Computed values

Task: estimate the HSE result for B$_{3}$P$_{2}$Sb (P3m1, #156).
Answer: calculated E$_{g}$ 0.55 eV

Q: What does HSE give for GaIn$_{2}$P$_{2}$Sb (I$\bar{4}$m2, #119) (at 1 GPa)?
A: The calculated E$_{g}$ is 0.87 eV.

Q: What does HSE give for AlC$_{2}$TaTi$_{2}$ (P3m1, #156)?
A: The calculated E$_{g}$ is 0.00 eV.

Q: What does LDA give for Ca$_{2}$MgN$_{2}$ (C2/m, #12) ((001)-plane biaxial strain: +0.5%) (remark: doubtful: the gap is so narrow that the bands may be crossed or inverted)?
A: The calculated E$_{g}$ is 0.13 eV.

Q: What does HLE16 give for B$_{2}$CdGeO$_{6}$ (R$\bar{3}$, #148) (same cell size and shape as MgB$_{2}$GeO$_{6}$)?
A: The calculated E$_{g}$ is 5.59 eV.

Q: What does RS-DDH give for PbSSeZn (P6$_{3}$mc, #186) (at 1 GPa)?
A: The calculated E$_{g}$ is 1.16 eV.

Q: What does HSE give for CGaTi$_{3}$ (Pm$\bar{3}$m, #221)?
A: The calculated E$_{g}$ is 0.00 eV.

Task: estimate the GGA-PBEsol result for CuZn$_{3}$ (I4/mmm, #139).
Answer: calculated E$_{g}$ 0.00 eV

Task: estimate the B3LYP result for disodium diselenide (Cmce, #64).
Answer: calculated E$_{g}$ 2.27 eV

Task: estimate the LDA result for CdGaSbSe (R3m, #160).
Answer: calculated E$_{g}$ 0.00 eV

Q: What does HSE give for FePd$_{2}$RuTi$_{8}$ (I4/mmm, #139)?
A: The calculated E$_{g}$ is 0.00 eV.

Q: What does GGA-PBEsol give for MoSi (Pm-3m)?
A: The calculated E$_{g}$ is 0.00 eV.

Q: What does HSE give for Ga3AlAs2Sb2 (Pmm2) (+0.8% biaxial strain in the (100) plane)?
A: The calculated E$_{g}$ is 0.66 eV.

Task: estimate the r²SCANh result for Ba$_{3}$OSi (Imma, #74) (at 3 GPa).
Answer: calculated E$_{g}$ 0.46 eV
Experimentally, Ba3OSi (orthorhombic inverse perovskite, Pnma) at ambient pressure has a band gap of 0.62 eV (ceramic, 300 K, diffuse reflectance).

Q: What does HISS+SOC give for CsH$_{6}$InLiRb (P3m1, #156) ((0001)-plane biaxial strain: -0.8%)?
A: The calculated E$_{g}$ is 3.02 eV.

Q: What does sX-LDA give for rock-salt gallium mononitride (Fm$\bar{3}$m, #225)?
A: The calculated E$_{g}$ is 1.62 eV.
Measurements on GaN (wurtzite, P63mc) find a band gap of 3.5 eV.

Task: estimate the r²SCAN result for PtRh2Ga (Cmmm).
Answer: calculated E$_{g}$ 0.00 eV

Q: What does HSE give for BePRb (P6$_{3}$/mmc, #194)?
A: The calculated E$_{g}$ is 1.58 eV.

Q: What does HSE give for Ga$_{2}$Zn$_{3}$ (P$\bar{3}$m1, #164)?
A: The calculated E$_{g}$ is 0.00 eV.

Task: estimate the HSE result for Mg2Rh6C (Fm-3m).
Answer: calculated E$_{g}$ 0.00 eV

Q: What does optB88-vdW give for AgAuIn2Se4 (I-4)?
A: The calculated E$_{g}$ is 0.00 eV.

Task: estimate the HSE result for AlGa$_{2}$Sb$_{3}$ (Cmc2$_{1}$, #36).
Answer: calculated E$_{g}$ 1.01 eV

Q: What does r²SCAN-L give for AuCu$_{4}$Zr (F$\bar{4}$3m, #216)?
A: The calculated E$_{g}$ is 0.00 eV.

Task: estimate the HSEsol result for Cu$_{3}$Ni$_{3}$Pt$_{2}$ (Fmmm, #69).
Answer: calculated E$_{g}$ 0.00 eV

Task: estimate the WC result for Pt$_{4}$Rh$_{3}$Ru (P4/mmm, #123) (same cell size and shape as RuRh$_{3}$Al$_{4}$).
Answer: calculated E$_{g}$ 0.00 eV

Task: estimate the r²SCAN result for SrRu2O6 (P-31m).
Answer: calculated E$_{g}$ 0.00 eV
In the lab, it shows a band gap of 0.4 eV (single crystal, 10 K, Ru L3 RIXS).

Task: estimate the HSE result for ferroelectric LiTaO3 (R3c) (+1.5% biaxial strain in the (0001) plane).
Answer: calculated E$_{g}$ 5.27 eV
Measurements on unstrained LiTaO3 (R3c) find a band gap of 4.7 eV.

Q: What does HSE give for B$_{3}$GaP$_{3}$Sb (Cm, #8)?
A: The calculated E$_{g}$ is 0.77 eV.

Q: What does optPBE-vdW give for Ca2YAuO6 (Fm-3m)?
A: The calculated E$_{g}$ is 1.94 eV.

Task: estimate the HSE result for Ag$_{2}$BaF$_{8}$Ti (P2/m, #10) ((100)-plane biaxial strain: -1.5%).
Answer: calculated E$_{g}$ 3.58 eV

Task: estimate the HSE06+D3(BJ) result for HfZrSe2Te2 (P-3m1) (-1% biaxial strain in the (0001) plane).
Answer: calculated E$_{g}$ 0.00 eV

Q: What does DD-RSH-CAM give for ordered Zn$_{0.2}$Cd$_{0.8}$S$_{0.2}$Se$_{0.8}$ (Imm2, #44) ([100]–[010] shear strain: +4.5%)?
A: The calculated E$_{g}$ is 1.75 eV.